Simulation summary

crystal  symmetry  theory  remark  result  measured
Sr₂PbHfO₆  Fm3̄m  MACE-MPA-0 (machine-learned potential)  -  Poisson's ratio from the Hill-averaged bulk and shear moduli 0.279; longitudinal wave velocity of the polycrystalline aggregate 5.754 km s⁻¹; speed of sound (shear waves, polycrystal) 3.187 km s⁻¹; Debye temperature from elastic constants 429.9 K  -
Sc  Fm-3m  PBEsol  -  Poisson's ratio from the Hill-averaged bulk and shear moduli 0.301; longitudinal wave velocity of the polycrystalline aggregate 5.247 km s⁻¹; speed of sound (shear waves, polycrystal) 2.798 km s⁻¹; Debye temperature from elastic constants 324.9 K  Sc (P63/mmc): longitudinal speed of sound = 5.57 km/s (polycrystal, transducer transit time), transverse speed of sound = 3.07 km/s (polycrystal, transducer transit time); Sc (phase not stated): Debye temperature = 360 K (calorimetric, from low-temperature heat capacity); Sc (α, P63/mmc): Poisson's ratio = 0.279
InP  -  PBE  doubtful  Poisson's ratio from the Hill-averaged bulk and shear moduli 0.277; speed of sound (shear waves, polycrystal) 2.617 km s⁻¹; Debye temperature from elastic constants 291.2 K  Poisson's ratio = 0.36, transverse speed of sound = 3.1 km/s (zincblende, 300 K), Debye temperature = 321 K (zincblende, 300 K)
NaCd₃  Fm3̄m  PBE  -  Poisson's ratio from the Hill-averaged bulk and shear moduli 0.372  -